DFT results

When Pb4Nb2O9 (P-3m1, #164) (at 8 GPa) is calculated with DFT (PBE), the CBM effective mass is 0.64 m0.
We ran DFT (PBEsol) on LaTaO4 (lanthanum tantalate) (P-4m2, #115) (with the lattice vectors of YTaO4) and found that its CBM effective mass is 0.73 m0.
We ran PW91 on cubic SrTiO3 (Pm-3m) and found that its CBM effective mass is 0.57 m0. In experiments on SrTiO3 (Pm-3m), the electron mass is 1.5 mₑ (a cyclotron mass, at a low temperature, by quantum oscillations, on electron-doped single crystals).
We ran DFT (PBEsol) on Lu2InGaO6 (P-3m1, #164) and found that its CBM effective mass is 0.22 m0.
When MgZn5O6 (P3m1, #156) ((10-10) biaxial strain, ε = +0.8%) is calculated with vdW-DF (remark: doubtful: the differences between the cells may be largely numerical noise or rounding), the CBM effective mass is 0.22 m0.
When CuZn2ScSe4 (I-42m, #121) is calculated with r2SCAN meta-GGA (remark: doubtful), the CBM effective mass is 0.67 m0.
When TeMoO6 (P4mm, #99) is calculated with DFT-LDA (remark: doubtful: the gap is so narrow that the bands may be inverted), the CBM effective mass is 0.35 m0.
We ran DFT (PBEsol) on theta-aluminium oxide (-4.5% (001) biaxial strain, out-of-plane dimension fixed) and found that its CBM effective mass is 0.41 m0.
When anhydrite II (calcium sulphate) ((001) biaxial strain, ε = -2.4%) is calculated with DFT (PBEsol), the CBM effective mass is 0.53 m0.
We ran DFT (PBE) on ZnSiN2 (zinc silicon nitride) (P21/c, #14) and found that its CBM effective mass is 0.31 m0.
We ran DFT (PBEsol) on Sc2SnSiO7 (Cm, #8) and found that its CBM effective mass is 0.61 m0.
When Sn2GeSi3N8 (Pm) (-3.6% uniaxial strain along [001]) is calculated with DFT (PBE), the CBM effective mass is 0.32 m0.
We ran DFT (PBEsol) on Ruddlesden-Popper strontium orthotitanate (I4/mmm, #139) (remark: doubtful) and found that its CBM effective mass is 0.59 m0.
We ran LAK on Sc5In2GaN8 (Cm, #8) (+0.75% axial strain in the [100] direction) and found that its CBM effective mass is 0.48 m0.
When a 2D sheet of In2S3 (indium sulphide) (with the lattice vectors of Sb2S3) is calculated with PBE+D4, the CBM effective mass is 0.27 m0.
We ran PBE+D3(BJ) on ordered Sn0.2Si0.8C (P3m1, #156) (+3% axial strain in the [11-20] direction) and found that its CBM effective mass is 0.43 m0.
We ran r2SCAN+D3(BJ) on SnF4 (I4/mmm) (+1.6% biaxial strain in the (001) plane) and found that its CBM effective mass is 0.57 m0.
We ran DFT (PBEsol) on ordered In0.5Sc0.5N (Pna21, #33) and found that its CBM effective mass is 0.49 m0.
When AgHF2 (silver hydrogen fluoride) (R-3m, #166) is calculated with DFT (PBEsol), the CBM effective mass is 0.55 m0.
When LaOH (Fddd, #70) is calculated with DFT (PBEsol), the CBM effective mass is 0.55 m0.
When Cu2GaAlO4 (P2/m, #10) is calculated with DFT-LDA, the CBM effective mass is 0.57 m0.
We ran DFT (PBE) on TiO2 (titania) (P6222, #180) ((10-10) biaxial strain, ε = +2%) (remark: doubtful) and found that its CBM effective mass is 1.19 m0. In the lab, unstrained TiO2 (anatase, I41/amd) shows an electron mass of 1 m_e (single crystal).
When ordered Na0.25Li1.75O (Cm, #8) is calculated with rev-vdW-DF2, the CBM effective mass is 0.66 m0.
We ran DFT (PBE) on YNbO4 (yttrium niobate) (P21/c, #14) (-1.2% axial strain in the [001] direction) (remark: doubtful: the differences between the cells may be largely numerical noise or rounding) and found that its CBM effective mass is 0.69 m0.
We ran r2SCAN meta-GGA on ZrGeO4 (zirconium germanate) (Pmmn, #59) and found that its CBM effective mass is 0.32 m0.
We ran PBE+D3(BJ) on WMoS2Se2 (Pm, #6) (remark: doubtful) and found that its CBM effective mass is 0.57 m0.
When AgCd2InS4 (Pmn21) is calculated with DFT (PBEsol), the CBM effective mass is 0.10 m0.
We ran vdW-DF-cx on Sn2BiTaO6 (R-3, #148) (with the lattice vectors of Pb2BiTaO6) and found that its CBM effective mass is 1.28 m0.
When Pb3Ti2SnO9 (Pm, #6) ((001) biaxial strain, ε = -2%) is calculated with PBE+U (remark: doubtful), the CBM effective mass is 0.45 m0.
We ran DFT (PBE) on HfSn2N4 (Pm, #6) and found that its CBM effective mass is 0.22 m0.
When InGa2AlO6 (R3, #146) (-4.5% (0001) biaxial strain, out-of-plane dimension fixed) is calculated with DFT (PBEsol), the CBM effective mass is 0.29 m0.
We ran DFT (PBE) on SrSnHfZrO6 (R3m) (-0.5% biaxial strain in the (0001) plane) (remark: doubtful) and found that its CBM effective mass is 0.90 m0.